First-principles data

Task: estimate the PBEsol0 result for ordered Na0.5Li0.5FeF3 (Amm2) (ferromagnetic (100) sheets with alternating magnetization).
Answer: largest spin moment on one atom 3.734 μB

Task: estimate the GGA-PBEsol result for La2AlNiO6 (P4/mmm) (remark: doubtful).
Answer: largest spin moment on one atom 0.161 μB

Task: estimate the GGA-PBE result for W2MnC2 (P4/mbm).
Answer: largest spin moment on one atom 1.700 μB

Task: estimate the PBE+U result for Lu2GdNi6Al9 (P6/mmm).
Answer: largest spin moment on one atom 6.930 μB

Q: What does GGA-PBE give for silver chromium diselenide (R3m) ((11-20) in-plane biaxial strain of +1.5%)?
A: The largest spin moment on one atom is 2.808 μB, the energy relative to the unstrained cell is 3.279 meV/atom and the mean in-plane stress, positive in tension is 1.730 GPa.
In experiments on unstrained AgCrSe2 (R3m), the ordered moment is 2.55 μB (for Cr, powder neutron diffraction).

Task: estimate the HSE06 hybrid DFT result for InCrO3 (Pna2_1) (magnetic ordering: ferromagnetic).
Answer: largest spin moment on one atom 2.916 μB
As measured, InCrO3 (Pnma) has an ordered moment of 2.5 μB (for Cr, at 1.5 K, by neutron diffraction, on a polycrystal).

Task: estimate the GGA-PBE result for LuMnIn2Ga2 (Cmcm).
Answer: largest spin moment on one atom 3.260 μB

Q: What does B3LYP give for β-Mn2V2O7 (C2/m) (+3% biaxial strain in the (100) plane)?
A: The largest spin moment on one atom is 4.448 μB.
Measurements on unstrained Mn2V2O7 (alpha, triclinic, P-1) find an ordered moment of 5.19 μB (single crystal, for Mn, 4 K, single-crystal neutron diffraction refinement).

Task: estimate the r2SCAN meta-GGA result for Li2MnCrF7 (Imma).
Answer: largest spin moment on one atom 4.600 μB

Q: What does r2SCAN meta-GGA give for nickel chromate (Cmcm) (uniaxial strain ∥ [100]: +1%)?
A: The largest spin moment on one atom is 1.586 μB, the energy relative to the unstrained cell is 0.635 meV/atom and the uniaxial stress, positive in tension is 1.893 GPa.

Q: What does r2SCAN+rVV10 give for Li2FeP2S6 (P312) ((0001) in-plane biaxial strain of +1.5%)?
A: The largest spin moment on one atom is 3.484 μB.

Q: What does PBE+U give for AgCdCoF6 (P-31c)?
A: The largest spin moment on one atom is 2.930 μB.

Q: What does HSEsol give for KEuHfNbO6 (P4/nmm)?
A: The largest spin moment on one atom is 6.847 μB.

Q: What does GGA-PBEsol give for Th2FeS5 (C2/c) (spins alternating (001) planes)?
A: The largest spin moment on one atom is 3.032 μB and the energy relative to the ferromagnetic start is -99.45 meV per Fe atom.

Task: estimate the HSEsol result for FeGa2Te4 (P-42m) (+3% biaxial strain in the (001) plane) (remark: not the ground state).
Answer: largest spin moment on one atom 3.421 μB

Q: What does PBE+U give for FeHf2O5 (Cmcm)?
A: The largest spin moment on one atom is 3.750 μB.

Q: What does DFT-LDA give for NbTi3O8 (C222)?
A: The largest spin moment on one atom is 0.000 μB.

Q: What does PBE+U give for Ba4Sc2Ni2O9 (Fmmm)?
A: The largest spin moment on one atom is 1.580 μB.

Q: What does r2SCAN meta-GGA give for MnBi2Se4 (C2/m) ((001) in-plane biaxial strain of -1.5%)?
A: The largest spin moment on one atom is 4.343 μB.
Experiment gives unstrained MnBi2Se4 (C2/m) an ordered moment of 3.45 μB (single crystal, for Mn, 4.2 K, single-crystal neutron diffraction).

Task: estimate the PBEsol+U result for Nd2NiO4 (I4/mmm) (remark: not the ground state).
Answer: largest spin moment on one atom 2.866 μB
Experiment gives Nd2NiO4 (low-temperature tetragonal (LTT) Ruddlesden-Popper, P42/ncm) an ordered moment of 3.2 μB (powder, for Nd, 1.5 K, earlier experiment).

Q: What does PBE+U give for GdNb6PbSn4 (R-3m)?
A: The largest spin moment on one atom is 6.920 μB.

Task: estimate the HSEsol result for Co2CCl2 (P-3m1).
Answer: largest spin moment on one atom 1.466 μB

Task: estimate the r2SCAN meta-GGA result for Mn2Cu3NiO6 (C2/m).
Answer: largest spin moment on one atom 3.580 μB

Q: What does GGA-PBEsol give for MnZnS2 (Cm) ((010) in-plane biaxial strain of +0.75%)?
A: The largest spin moment on one atom is 4.003 μB, the energy relative to the unstrained cell is 0.682 meV/atom and the mean in-plane stress, positive in tension is 0.864 GPa.

Task: estimate the PBE+U result for GdTc4Al8 (I4/mmm).
Answer: largest spin moment on one atom 6.920 μB

Q: What does PBEsol0 give for CdMnTe2 (Cm) (-0.75% biaxial strain in the (001) plane)?
A: The largest spin moment on one atom is 4.417 μB.

Task: estimate the DFT-LDA result for CoFeGa4O8 (F-43m) (pressure: 9 GPa).
Answer: largest spin moment on one atom 3.503 μB

Q: What does r2SCAN meta-GGA give for YV4Mn3O12 (C2/m)?
A: The largest spin moment on one atom is 4.440 μB.

Task: estimate the GGA-PBE result for ordered Cr2S1.5Se1.5 (R3) (uniaxial strain ∥ [0001]: +1.6%).
Answer: largest spin moment on one atom 3.174 μB

Q: What does PBE+U give for MnFeOS (Pm)?
A: The largest spin moment on one atom is 4.428 μB.

Q: What does PBE+U give for CoZnO2 (Cm)?
A: The largest spin moment on one atom is 2.532 μB.

Task: estimate the r2SCAN meta-GGA result for rutile manganese(II) fluoride.
Answer: largest spin moment on one atom 4.604 μB
When MnF2 (P42/mnm) is measured, the ordered moment is 5 μB (rutile, for Mn).